DFT results

According to MACE-MPA-0+D3(BJ) (machine-learned potential), BaIn$_2$O$_4$ [I4/mmm, no. 139] has a volume of 15.4 Å³ per atom. When BaIn2O4 (P21/c) is measured, the volume is 14.68 Å³/atom (diffraction). At the DD-r2SCANH level, AlGaTe$_2$ [Cm, no. 8] (+3% equibiaxial strain in (001)) shows a theoretical band gap of 1.44 eV. At the r2SCAN+D3(BJ) level, Hf$_2$MoS$_6$ [R$\bar{3}$, no. 148] (at a pressure of 2 GPa) (remark: doubtful) shows a density of states within about 0.2 eV of the Fermi level of 0.330 states/eV per atom. At the AM05 level, C$_3$Si$_2$ [Imma, no. 74] shows a density of states within about 0.2 eV of the Fermi level of 0.106 states/eV per atom. At the PBEsol level, Ca$_2$VO$_4$ [Pbam, no. 55] (ISPIN = 1) shows an energy relative to the ferromagnetic start of 279.7 meV per V atom. At the rev-vdW-DF2 level, CdSnSSe [P6$_3$mc, no. 186] shows a median energy of the optical transitions of 3.323 eV. According to PBEsol, Sc$_2$OsNi [P4/mmm, no. 123] has an elastic constant C33 of 234.2 GPa, an elastic constant C44 of 60.53 GPa, a Poisson's ratio (Hill average) of 0.293, a longitudinal speed of sound in a polycrystal of 5.135 km/s, a transverse speed of sound in a polycrystal of 2.779 km/s and an elastic Debye temperature of 369.0 K. At the MACE-MPA-0 (machine-learned potential) level, In$_4$BP$_5$ [I$\bar{4}$m2, no. 119] shows a lowest optical phonon at the zone centre (negative if imaginary) of 50.14 cm⁻¹. At the SevenNet-0+D3(BJ) (machine-learned potential) level, BaPbBr [R$\bar{3}$m, no. 166] shows a formation energy of -1.46 eV per atom. At the r²SCAN level, TaNb$_2$VO$_{10}$ [Cm, no. 8] (at a pressure of 8 GPa) shows a lattice constant a of 7.423 Å, a lattice constant b of 7.278 Å, a lattice constant c of 7.055 Å, a density of 5.729 g/cm³, a mean distance to the nearest neighbour of 1.848 Å and a shortest distance from Nb to its first shell of neighbours of 1.903 Å. At the r²SCAN level, Y$_2$ScInN$_4$ [C2, no. 5] shows a hole mass (harmonic mean over directions) of 0.418 m_e and an energy relative to the Pmmm order of -17.13 meV/atom. At the PET-OMat-S (machine-learned potential) level, InAl$_7$As$_7$P [Cm, no. 8] shows a lowest optical phonon at the zone centre (negative if imaginary) of 50.18 cm⁻¹. According to r²SCAN, Y$_2$Cu$_4$As$_5$ [I4/mmm, no. 139] has a volume of 17.8 Å³ per atom. At the LDA level, VMo$_2$Si$_3$C$_6$ [P3m1, no. 156] (remark: doubtful: the average over energy may be far from the value at the Fermi level itself, and can even change the other way) shows a density of states within about 0.4 eV of the Fermi level of 0.457 states/eV per atom. At the BEEF-vdW level, Ti$_3$Co$_5$ [Cmmm, no. 65] (remark: doubtful: it includes the strain energy of another functional's geometry) shows a formation energy of -0.31 eV per atom. At the r²SCAN level, SrNiSb$_2$O$_6$ [R3, no. 146] (using the SrPdSb$_2$O$_6$ cell parameters) (remark: doubtful) shows a mean electron effective mass of 2.83 electron masses. At the PBEsol level, Au$_5$Al [Pmmn, no. 59] shows a bulk modulus of 162 GPa. According to LDA, In$_2$Sc$_3$N$_5$ [R3m, no. 160] has a theoretical band gap of 1.02 eV. At the r2SCAN0 level, Ag$_2$ZnSiO$_4$ [I$\bar{4}$, no. 82] shows a theoretical band gap of 3.10 eV. According to r²SCAN, Sc$_3$GaO [C2/c, no. 15] has a formation energy of -1.58 eV per atom. According to r²SCAN, GeIrF$_6$ [P3, no. 143] has a formation energy of -1.91 eV per atom. At the PET-OMAD-S (machine-learned potential) level, Hf2ZrVMn2Si4 [Cm] (+2.4% uniaxial strain along [010], other dimensions held) shows an energy relative to the unstrained cell of 6.806 meV/atom and a uniaxial stress, positive in tension of 5.962 GPa. According to r2SCAN+D3(BJ), NaS$_2$TaO$_7$ [Cmcm, no. 63] (remark: doubtful) has a mean electron effective mass of 3.36 electron masses. According to PBEsol, Nb5Ag [Cmmm] (+0.8% uniaxial strain along [001]) has a density of states within about 0.2 eV of the Fermi level of 0.932 states/eV per atom, an energy relative to the unstrained cell of 0.550 meV/atom and a uniaxial stress, positive in tension of 1.179 GPa.